Computed values

DFT-HSE06 gives Fe3CrO6 (space group R32) a ΔEf of -1.90 eV/atom.
DFT-r2SCAN gives CaMg2F6 (space group P-31m) a density ρ of 3.00 g/cm3, an E_hull (compound itself excluded from the hull) of 25 meV/atom and a crystal binding energy relative to isolated atoms of 5.14 eV/atom.
PBEsol+DMFT at 600 K gives rhombohedral AgBiCr2O6 (space group R3) (double counting: following, kelvin: 600) a minimum of the magnetic-ion character at the VBM and at the CBM (DMFT, 0 if gapless or if the gap is set by a wide band) of 0.0 %.
DFT-HSE06 gives PrAlO3 (space group R-3c) a density ρ of 6.71 g/cm3 and an E_hull (compound itself excluded from the hull) of -79 meV/atom.
DFT-HSE06 predicts that NaAsSeS (space group Cc) has a computed band gap of 1.99 eV.
DFT-PBE gives rhombohedral B2Eu3Pt7 (space group R-3m) a total magnetic moment per atom of 1.72 Bohr magnetons per atom.
r2SCAN+rVV10 gives vacancy-ordered double perovskite K2PdCl6 (space group Fm-3m) a computed minimum direct band gap of 1.25 eV.
DFT-r2SCAN gives MgS (space group R3m) a volume of 19.6 Å3/atom. In experiments on MgS (Fm-3m), the volume is 17.61 Å³/atom (diffraction).
DFT-PBE gives hexagonal Be2NpPd3 (space group P6/mmm) a ΔEf of -0.42 eV/atom.
r2SCAN+rVV10 gives CsZn4SbO7 (space group P63mc) a density ρ of 6.33 g/cm3 and a crystal binding energy relative to isolated atoms of 4.06 eV/atom.
r2SCAN+rVV10 predicts that monoclinic B2CrF2O3 (space group Cm) has a total magnetic moment per atom of 0.00 Bohr magnetons per atom.
DFT-PBE predicts that BaNi2Ru2B4 (space group P-4) has a total magnetic moment per atom of 0.00 Bohr magnetons per atom.